We ran DFT (r2SCAN) on Cd2(SO4)(OH)2 (C2/c) and found that its static relative permittivity is 7.7.
When CaMnF6 (R-3) (at 300 K) is calculated with r²SCAN+U, the phonon frequency below which 50% of the heat is carried for a grain size of 100 nm is 45 cm-1 and the phonon frequency below which 90% of the heat is carried for a grain size of 100 nm is 305 cm-1.
When AlPO4 (P21) is calculated with hybrid DFT (HSE06), the high-frequency dielectric constant is 2.06, the refractive index (RI) is 1.44, the Δn is 0.003, the sub-bandgap reflectance is 0.032 and the high-frequency polarizability α∞ is 5.75 Å³ per formula unit. In the lab, AlPO4 (P3221) shows an electronic permittivity of 2.32 (in the basal plane, optical value quoted from Weber's handbook). In the lab, AlPO4 (berlinite, hexagonal, P3121) shows a refractive index of 1.529 (at 589 nm).
When MnCr2Se4 (Fd-3m) is calculated with DFT (r2SCAN) (remark: without LO-TO splitting), the top zone-centre optical mode is 288 cm-1.
We ran HSE06 + SOC on p-type conduction in chalcopyrite CuInS2 (I-42d) and found that its 900 K Seebeck coefficient when doped to 1e+18 carriers per cubic centimeter is 734 uV/K, its 900 K Seebeck coefficient when doped to 1e+19 carriers per cubic centimeter is 543 uV/K, its 900 K Seebeck coefficient when doped to 1e+20 carriers per cubic centimeter is 346 uV/K and its 900 K Seebeck coefficient when doped to 1e+21 carriers per cubic centimeter is 162 uV/K.
When p-type conduction in Al4GeO8 (C2/m) is calculated with HSE06 + SOC (remark: The holes are so heavy that they may hop rather than move in bands, which the calculation assumes), the 600 K Seebeck coefficient when doped to 1e+18 carriers per cubic centimeter is 766 uV/K, the 600 K Seebeck coefficient when doped to 1e+19 carriers per cubic centimeter is 568 uV/K, the 600 K Seebeck coefficient when doped to 1e+20 carriers per cubic centimeter is 369 uV/K and the 600 K Seebeck coefficient when doped to 1e+21 carriers per cubic centimeter is 171 uV/K.
When CuZn2GaS4 (I-42m) is calculated with DFT (r2SCAN), the ωLO,max is 379 cm-1.
We ran DFT (r2SCAN) on MgZn7O8 (P3m1) and found that its high-frequency edge of the phonon DOS is 606 cm-1, its highest LO phonon frequency at Γ is 604 cm-1, its first moment of the normalized phonon density of states is 329 cm-1, its Debye temperature ΘD based on the mean phonon frequency ⟨ω⟩ is 631 K, its largest phonon DOS gap is 56 cm-1 and its zero-point energy (ZPE) is 61.2 meV per atom.
When Th2N2Se (P-3m1) (at 300 K) is calculated with DFT (r2SCAN), the median speed of the phonons responsible for heat conduction along the easiest heat-flow direction is 1.6 km s⁻¹ and the median lifetime of the phonons responsible for heat conduction along the easiest heat-flow direction is 28 ps.
We ran DFT (r2SCAN) on CuAl5Se8 (C2) (at 300 K) and found that its frequency at 50% cumulative lattice thermal conductivity is 36 cm-1 and its frequency at 90% cumulative lattice thermal conductivity is 73 cm-1.
When Gd2Zr2O7 pyrochlore is calculated with DFT (r2SCAN), the high-frequency edge of the phonon DOS is 779 cm-1, the first moment of the normalized phonon density of states is 317 cm-1, the Debye temperature ΘD based on the mean phonon frequency ⟨ω⟩ is 608 K, the largest phonon DOS gap is 59 cm-1, the zero-point energy (ZPE) is 58.9 meV per atom and the cV(298 K) is 0.361 J/g·K. Experimentally, it has a Debye temperature of 513 K.
When Na2ZnB6O11 (C2/c) is calculated with DFT (r2SCAN), the Kurtz–Perry effective second-harmonic generation coefficient dKP is 0.00 pm/V and the maximum second-order NLO coefficient d for co-polarized fundamental and SH waves is 0.00 pm/V.
When Na2PdP2O7 (C2/c) is calculated with DFT (r2SCAN), the √⟨u²⟩ per Cartesian component for Na at 0 K is 0.065 angstrom, the √⟨u²⟩ per Cartesian component for Pd at 0 K is 0.038 angstrom, the √⟨u²⟩ per Cartesian component for P at 0 K is 0.042 angstrom and the √⟨u²⟩ per Cartesian component for O at 0 K is 0.060 angstrom.
We ran DFT (r2SCAN) on YTi2TaO8 (C2/m) (remark: has imaginary modes) and found that its most imaginary phonon frequency is -83 cm-1 and its high-frequency edge of the phonon DOS is 856 cm-1.
We ran r²SCAN+rVV10 on Ba3AlS4Br (Pnma) (at 600 K) and found that its κL,a is 0.50 W/(m·K), its lattice thermal conductivity κl in the b direction is 0.59 W/(m·K) and its LTC along the c-axis is 0.52 W/(m·K).
We ran DFT (r2SCAN) on BaW2TeO9 (P21) (at 600 K) and found that its 3rd-order/2nd-order force ratio in percent for thermal displacements with classical statistics is 20, its percent 4-phonon contribution to τ⁻¹ of heat-carrying phonons is 21 and its off-diagonal contribution to lattice thermal conductivity in percent is 56.